DFT (PBEsol) predicts that the (100) tetragonal CdCsAs surface [P4/nmm, No. 129] (9.2-Å-thick slab) has an electron affinity χ of 2.52 eV.
MS-PBEl predicts that hexagonal NaGeSb [P63mc, No. 186] has a calculated band gap E_g of 0.20 eV.
PBE0 gives rhombohedral Ga4BNP4 [R3m, No. 160] a calculated maximum gap around the Fermi energy of 1.300 eV and a calculated HOMO-LUMO gap of 1.300 eV.
MACE-MPA-0 (machine-learned potential) gives the (10-11) surface of Ti2Pd2Sn [R-3m] (11.1 Å film) a surface energy γ of 1.48 J m⁻².
MACE-MPA-0 (machine-learned potential) predicts that hexagonal Ni3V4 [P6/mmm, No. 191] has a ΔE_f of -0.15 eV/atom.
DFT (r2SCAN) predicts that the (100) tetragonal AgAuCa6 surface [I4/mmm, No. 139] (5.2-Å-thick slab) has a surface energy γ of 0.54 J m⁻².
DFT (PBEsol) predicts that the (001) orthorhombic ZnSc2N surface [Cmcm, No. 63] (6.6-Å-thick slab) has a surface energy γ of 1.51 J m⁻².
MACE-MPA-0 (machine-learned potential) predicts that a neutral Hf-on-Ti antisite (site 2 of 2) in HfTi3Mo4C8 [P2/m] (32-atom cell, from the pure elements) has an E_f of -0.08 eV.
DFT (r2SCAN) gives Pt10PbGeP2 [I4/mmm] a volume of 15.9 A^3/atom.
DFT (PBEsol) predicts that a substitutional Zn impurity at the Ga site in orthorhombic Al2GaB2N5 [Imm2, No. 44] (site fraction 1/5) (remark: doubtful: the moment doesn't fit the electron count, so bands are partly filled on this k-mesh) has a net magnetic moment of the simulation cell (spin only) of 0.778 μ_B and a highest spin moment of any atom of 0.168 μ_B.
hybrid DFT (HSE06) gives a substitutional Pd impurity at the Ni site (site 2 of 2) in rhombohedral Ni2MgSbO6 [R3, No. 146] (site fraction 1/8) (remark: doubtful: it includes the strain energy of another functional's geometry) an energy of substitution of 0.91 eV.
mBEEF gives tetragonal La2Sb [P4/nmm, No. 129] (remark: doubtful: it includes the strain energy of another functional's geometry) a ΔE_f of -0.95 eV/atom. Experimentally, La2Sb (I4/mmm) has a formation enthalpy of -293.8 kJ/mol (300 K, direct-reaction isoperibol calorimetry).
BEEF-vdW predicts that Cu2Ni5 [C2/m] has an electronic DOS in a window of about ±0.4 eV centered on the Fermi energy of 1.332 states/eV per atom, a spin polarization near E_F of -52.31 % and a highest spin moment of any atom of 0.529 μ_B.
DFT (PBEsol) predicts that a substitutional Y impurity at the La site in trigonal ZnPdLa [P31m, No. 157] (site fraction 1/9) has an energy of substitution of -0.16 eV.
DFT (r2SCAN) predicts that a substitutional Hf impurity at the Zr site in monoclinic Ir3ZrMg2 [P2/m, No. 10] (site fraction 1/8) has an electronic DOS in a window of about ±0.4 eV centered on the Fermi energy of 0.289 states/eV per atom.
DFT (r2SCAN) gives the (100) tetragonal AlHf4P surface [I422, No. 97] (6.5-Å-thick slab) a surface energy γ of 2.50 J m⁻².
DFT (PBEsol) predicts that monoclinic Ag2Sr2Ge [C2/c, No. 15] has a calculated band gap E_g of 0.00 eV.
HSE06+D3(BJ) predicts that a neutral H interstitial in HfI4 [P-1] (30-atom cell) has a calculated maximum gap around the Fermi energy of 2.259 eV, a calculated HOMO-LUMO gap of 0.176 eV, a net magnetic moment of the simulation cell (spin only) of 1 μ_B and a highest spin moment of any atom of 0.269 μ_B.
DFT (r2SCAN) gives Fe substituting for Si in Co2Si [Pnma] (12.5% Fe) an electronic DOS in a window of about ±0.4 eV centered on the Fermi energy of 0.699 states/eV per atom, a spin polarization near E_F of -29.38 %, a net magnetic moment of the simulation cell (spin only) of 16.16 μ_B and a highest spin moment of any atom of 2.858 μ_B.
DFT (PBEsol) gives a neutral As vacancy (site 1 of 2) in monoclinic Al3P2As [Pm, No. 6] (48-site supercell, all Δμ = 0 relative to the elemental phases) an E_f of 3.78 eV.
DFT (r2SCAN) predicts that a substitutional Sn impurity at the Pt site in A15 PtCr3 (site fraction 1/8) has an electronic DOS in a window of about ±0.4 eV centered on the Fermi energy of 1.199 states/eV per atom.
DFT (PBEsol) gives the (11-20) trigonal CaGeSeO6 surface [P312, No. 149] (9.8-Å-thick slab) an ionization potential (IP) of 7.26 eV.
hybrid DFT (HSE06) predicts that the (10-11) surface of Sc6TeO12 [R-3] (11.8 Å film) has an electron affinity χ of 2.45 eV.
rev-vdW-DF2 predicts that the (100) monoclinic SnInSr2 surface [P21/m, No. 11] (6.2-Å-thick slab) (remark: doubtful: it includes the strain energy of another functional's geometry) has a surface energy γ of 0.72 J m⁻².
PBEsol+DMFT predicts that B substituting for Ge in Cu2CoGeS4 [I-42m] (1 in 4) (remark: not the ground state) has a maximum dynamically screened moment of a d shell in the paramagnetic state of 2.841 μ_B and a largest instantaneous d-shell magnetic moment of 2.901 μ_B.
DFT (r2SCAN) predicts that Mg2ZrO4 [C2/m] has a hole conductivity effective mass (directional harmonic mean) of 0.995 m₀.
r²SCAN+rVV10 predicts that the (001) monoclinic Pd10Mn surface [C2/m, No. 12] (11.8-Å-thick slab) (remark: doubtful: it includes the strain energy of another functional's geometry) has a surface energy γ of 2.19 J m⁻².
DFT (PBEsol) predicts that monoclinic Cu3Ni2Rh2 [C2/m, No. 12] has an electronic DOS in a window of about ±0.4 eV centered on the Fermi energy of 1.036 states/eV per atom, a spin polarization near E_F of -31.11 % and a highest spin moment of any atom of 0.741 μ_B.
DFT (r2SCAN) predicts that a neutral vanadium-on-Cr antisite (site 3 of 3) in orthorhombic Cr5V3 [Cmmm, No. 65] (32-site supercell) has an average outward breathing displacement of the defect's nearest neighbours of 0.023 angstrom and a maximum atomic displacement in the host lattice of 0.026 angstrom.
SevenNet-l3i5 (machine-learned potential) gives LiBaBiICl5 [P1] a shear sound speed (polycrystalline) of 1.401 km s⁻¹ and a Debye temperature Θ_D from the average sound velocity of 146.4 K.
DFT (PBEsol) predicts that Ga3AlP2Sb2 [Cm] has an electronic DOS in a window of about ±0.4 eV centered on the Fermi energy of 0.063 states/eV per atom.
rVV10 gives a neutral Sb interstitial in Ti2SbTe2 [R-3m] (35-atom cell, from the pure elements) an E_f of 2.07 eV.